Simulation summary

Formula  Symmetry  Case  experiment  Functional  Remark  Result
intermetallic Nb₃Ag₄  I4/mmm, no. 139  -  -  PBEsol  -  calculated energy band gap 0.00 eV
In₂O₃ (indium oxide)  Pnma, no. 62  -  In2O3 (bixbyite, Ia-3): band gap 2.9 eV  PBEsol  -  calculated minimum vertical band gap 0.371 eV
intermetallic CoCuAl  I4mm, no. 107  at 8 GPa  -  r2SCAN  -  density of electronic states g(E) within roughly 0.2 eV on either side of the Fermi level 0.417 states/eV per atom; Fermi-surface average of vF 4.441 10⁵ m/s
Zr₃HfO₈ (zirconium hafnium oxide)  Pmm2, no. 25  +1.5% shear strain between [100] and [010]  -  PBEsol  -  me* 0.78 m₀
L12 PdCu₃  Pm3̄m, no. 221  +1.5% uniaxial strain along [110]  -  HSE06  doubtful: the k-mesh, or the interpolation on it, may be too coarse  density of electronic states g(E) within roughly 0.2 eV on either side of the Fermi level 0.262 states/eV per atom; Fermi-surface average of vF 9.866 10⁵ m/s
Be₂Cd₃SSe₄  Imm2, no. 44  -  -  PBEsol  -  lowest Γ-point phonon frequency excluding acoustic modes (imaginary reported as negative) 39.28 cm⁻¹; orientationally averaged electronic relative permittivity εr,∞ 6.874; orientationally averaged refractive index in the long-wavelength limit 2.622
wurtzite BeTe  -  -  -  r2SCAN  -  elastic constant C13 21.37 GPa; elastic constant C33 140.2 GPa; elastic constant C44 35.06 GPa; isotropic Poisson ratio (VRH) 0.213; speed of sound (longitudinal, polycrystalline) 4.814 km/s; polycrystalline transverse sound velocity 2.907 km/s
Ag₃BiSe₄ (silver bismuth selenide)  I4̄2m, no. 121  -2.4% biaxial strain in the (001) plane  -  PBEsol  -  mean atomic volume 27.1 Å³ per atom
C8H10N2O6  P1  -1.2% uniaxial strain along [100]  -  SOGGA  doubtful  me* 5.77 m₀
AgP₃O₈  C2/m, no. 12  -  -  SCAN+rVV10  -  calculated energy band gap 3.37 eV
PbTeO₃  P2₁/c, no. 14  -  -  DD-r²SCANH  -  calculated energy band gap 4.57 eV
CsCdAs₃O₆  R3, no. 146  -  -  r2SCAN  -  mean atomic volume 20.1 Å³ per atom
Zn₄TeSSe₂  Cm, no. 8  +2.4% uniaxial strain along [010]  -  r2SCAN  -  longest Se bond length in the first coordination shell 2.519 Å; average transverse strain -0.690 %
LiO₂Cl  Cmcm, no. 63  -  -  PBEsol  -  me* 1.63 m₀
Ge2MgSSe2  P-3m1  -  -  SCAN+rVV10  -  mean atomic volume 20.8 Å³ per atom
Ca7Bi3O2  I4/mmm  on the lattice of Sr7Bi3O2  -  HSE06  -  density of electronic states g(E) within roughly 0.4 eV on either side of the Fermi level 0.457 states/eV per atom
Ba₃Ge₄ (barium germanide)  Cmmm, no. 65  -  volume 31.12 Å³/atom (diffraction)  PET-MAD-S 1.6 (machine-learned potential)  -  mean atomic volume 31.3 Å³ per atom
TlMgSbBr₆  P312, no. 149  -  -  HSE06  -  calculated energy band gap 3.40 eV
C₂₀H₂₈I₂O₄  P2₁/c, no. 14  -  -  HSE06+D3(BJ)  -  bulk elastic modulus 9 GPa
Y6Sc2CN  P4/mmm  -  -  r2SCAN  -  heat of formation -0.40 eV atom⁻¹
Ru₂HfVN₄ (ruthenium hafnium vanadium nitride)  R3m, no. 160  -  -  PBEsol+DMFT  -  largest paramagnetic-state d-shell local moment at long times 0.797 Bohr magnetons; max. instantaneous d moment 1.739 Bohr magnetons; effective mass enhancement 1.796
TaV4Mo  Cmmm  -  -  TM  -  mean atomic volume 14.5 Å³ per atom
Li₆PO₅F  F4̄3m, no. 216  -  -  r2SCAN  -  threshold energy for strong absorption (10 per micrometer) 6.982 eV; optical reflectivity at a wavelength of 589 nm 4.494 %; index of refraction n for 589 nm light 1.538; 589 nm extinction coefficient 0.000; index of refraction n for 193 nm light 1.823; 193 nm extinction coefficient 0.083
MgCN₂  R3̄m, no. 166  -1% uniaxial strain along [0001]  -  evGW0@r²SCAN  -  calculated minimum vertical band gap 6.915 eV
LaSH  P6̄m2, no. 187  -  -  HSEsol  -  calculated minimum vertical band gap 3.291 eV; hole eff. mass (directional harmonic avg.) 0.367 m₀
intermetallic Fe₂Pt₃Co₇  C2/m, no. 12  -  -  r2SCAN  -  bulk elastic modulus 208 GPa
Hf₂SnS₂Se₄  P3m1, no. 156  -  -  PET-OMat-S+D3(BJ) (machine-learned potential)  without LO-TO splitting  ω_max(Γ) 326 cm⁻¹
sudburyite (PdSb)  -  -  volume 20.10 Å³/atom (diffraction)  vdW-DF3-opt2  -  mean atomic volume 20.8 Å³ per atom
SnZn₂F₆ (tin zinc fluoride)  P6̄2m, no. 189  -  -  HSE06@PBE  -  calculated energy band gap 4.06 eV
Sn₄SSe₆Te  P3m1, no. 156  -  -  LDA  -  density of electronic states g(E) within roughly 0.4 eV on either side of the Fermi level 0.167 states/eV per atom
MgCdHg₂Se₄ (magnesium cadmium mercury selenide)  I4̄2m, no. 121  +3% biaxial strain in the (110) plane  -  HSE06  -  cell length a 6.141 Å; c-axis length 12.54 Å; density 6.005 g/cm^3; average nearest-neighbour interatomic distance 2.641 Å; smallest first-neighbour distance of mercury 2.697 Å; longest Hg bond length in the first coordination shell 2.713 Å
MnAl₂B₂ (manganese aluminum boride)  P4/mbm, no. 127  -  -  PBEsol  -  lowest Γ-point phonon frequency excluding acoustic modes (imaginary reported as negative) 208.4 cm⁻¹